DFT results

Li3Nb6O11 in P-3m1 was studied in r2SCAN, where its formation energy equals -2.51 eV/atom.
Within HSE06, BaTi2O5 in C2, No. 5 is found to have a calculated VBM–CBM gap of 3.80 eV. In experiments on BaTi2O5 (C2), the band gap is 3.4 eV (single crystal, optical absorption edge).
KBa(NH)(NH2) in P21/m, No. 11 was studied in vdW-DF3-opt2, where its calculated smallest direct band-gap energy Eg,dir equals 1.01 eV.
HfSi2N4 in P-3m1 was studied in HSE06, where its volume per atom equals 11.5 Å^3/atom.
Within r²SCAN+U, RhMoO4 in Cmmm is found to have a net magnetization of 0.01 Bohr magnetons per atom.
Within r2SCAN, TbFeAl2 in Cmcm, No. 63 is found to have a bulk modulus B of 86 GPa.
Within r²SCAN+rVV10, SrPd3O4 in Pm-3n, No. 223 (elements: metals) is found to have a lowest formation energy of an AB + BA antisite defect pair of 4.66 eV.
Within r2SCAN, Be2BPN4 in I-42m, No. 121 is found to have a volume per atom of 7.2 Å^3/atom.
CaPd6Bi in P-6m2, No. 187 was studied in r2SCAN, where its net magnetization equals 0.00 Bohr magnetons per atom.
MgZnBe2Te4 in I-4, No. 82 (start: r²SCAN) was studied in G₀W₀@r²SCAN, where its smallest direct quasiparticle gap from G0W0 on top of r2SCAN equals 3.39 eV and its direct QP gap minus fundamental QP gap (G_0W_0 from r2SCAN) equals 0.00 eV.
Within r2SCAN, NdRh6Sb4 in P-6m2 is found to have a volume per atom of 18.3 Å^3/atom.
BaZn3S4 in P2 was studied in r2SCAN, where its bulk modulus B equals 38 GPa.